DFT-PBEsol predicts that lithium hexafluoroarsenate(V) (R-3, rhombohedral) has a bulk modulus B of 18 GPa.
DFT-PBEsol gives Cd2MgS3 (P3m1) a bulk modulus B of 60 GPa.
DFT-PBE predicts that B2 CuPd (Pm-3m, cubic) has a bulk modulus B of 154 GPa.
PET-OMAD-S (machine-learned potential) gives ordered Sn0.25Si0.75 (P-4m2, tetragonal) a bulk modulus B of 71 GPa.
DFT-PBEsol predicts that B2NAs (P-4m2, tetragonal) has a bulk modulus B of 206 GPa.
DFT-PBE predicts that Sc4Se3N (Pm-3m, cubic) has a bulk modulus B of 97 GPa.
In experiments on NbC (Fm-3m), the bulk modulus is 320 GPa (298 K, isothermal). PET-MAD-S 1.6 (machine-learned potential) gives rock-salt niobium(IV) carbide a bulk modulus B of 213 GPa.
DFT-PBEsol gives ordered CdTe0.75Se0.25 (P-43m, cubic) a bulk modulus B of 44 GPa.
DFT-PBEsol predicts that RuNb2C (P63/mmc, hexagonal) has a bulk modulus B of 257 GPa.
DFT-PBEsol gives Ca3PCl3 (Pm-3m) a bulk modulus B of 44 GPa.
PET-OMAD-S (machine-learned potential) gives Ca4SeO3 (Pm-3m) a bulk modulus B of 81 GPa.
DFT-PBEsol predicts that In2AgCuTe4 (I-4, tetragonal) has a bulk modulus B of 47 GPa.
Experimentally, unstrained GeTe (rhombohedral, R3m) has a bulk modulus of 38.7 GPa (ceramic, 300 K, derived from ultrasonic sound velocities). DFT-PBEsol gives alpha-germanium monotelluride (R3m, rhombohedral) (ε_biax = -0.75% in the (0001) plane) a bulk modulus B of 45 GPa.
When TiAl3 (tI8, I4/mmm) is measured, the bulk modulus is 105.6 GPa (polycrystal, average of single-crystal constants). DFT-PBEsol gives L12 TiAl3 (Pm-3m) a bulk modulus B of 112 GPa.
Experimentally, BP (F-43m) at ambient pressure has a bulk modulus of 173 GPa. PET-OMAD-S (machine-learned potential) predicts that cubic boron monophosphide (at p = 5 GPa) has a bulk modulus B of 179 GPa.
DFT-PBEsol predicts that Si2As2O (Cmc21, orthorhombic) has a bulk modulus B of 32 GPa.
PET-OMAD-S (machine-learned potential) gives L12 AuPd3 (Pm-3m) a bulk modulus B of 173 GPa.
DFT-PBEsol gives VMoN2 (Imm2) a bulk modulus B of 372 GPa.
DFT-PBEsol predicts that RuCoSi2 (P4/mmm) has a bulk modulus B of 255 GPa.
PET-OMAD-S (machine-learned potential) predicts that LuRh3B (Pm-3m) has a bulk modulus B of 187 GPa.
In experiments on unstrained ZnSe (zincblende, F-43m), the bulk modulus is 62 GPa (ultrasonic). DFT-PBEsol predicts that zinc-blende ZnSe (F-43m, cubic) (ε_biax = +3% in the (110) plane) has a bulk modulus B of 54 GPa.
PET-OMAD-S (machine-learned potential) predicts that ZrSiC2 (P63mc) has a bulk modulus B of 160 GPa.
Experiment gives CO2 (I-42d) a bulk modulus of 136 GPa (V (partially collapsed β-cristobalite), EOS fit to 8-65 GPa data, XRD equation of state). DFT-PBEsol gives carbon dioxide (I-42d, tetragonal) a bulk modulus B of 146 GPa.
PET-OMAD-S (machine-learned potential) predicts that scandium monoselenide (P63/mmc, hexagonal) has a bulk modulus B of 82 GPa.
DFT-PBEsol gives Mo2Al3 (I4/mmm) a bulk modulus B of 153 GPa.
In experiments on ZrO2 (P21/c), the bulk modulus is 187 GPa (single crystal, average of single-crystal elastic constants from Brillouin scattering). DFT-PBEsol predicts that baddeleyite (zirconium oxide) has a bulk modulus B of 179 GPa.
When unstrained SnS2 (P-3m1) is measured, the bulk modulus is 27.9 GPa. PBE+D3(BJ) predicts that 2H-tin(IV) sulfide (P-3m1, trigonal) (uniaxial strain ε = -1.5% along [1-100]) has a bulk modulus B of 37 GPa.
DFT (LDA) predicts that ordered PbTe0.5Se0.5 (P4/mmm, tetragonal) has a bulk modulus B of 54 GPa.
PET-OMAD-S (machine-learned potential) predicts that ordered ZnTe0.75S0.25 (P-43m, cubic) has a bulk modulus B of 54 GPa.
PET-OMAD-S (machine-learned potential) gives TaHfC2 (P4/mmm, tetragonal) a bulk modulus B of 268 GPa.
DFT-PBEsol predicts that TlKO2 (R-3m, rhombohedral) has a bulk modulus B of 83 GPa.
PET-OMat-S (machine-learned potential) gives CdV3N (Pm-3m, cubic) a bulk modulus B of 180 GPa.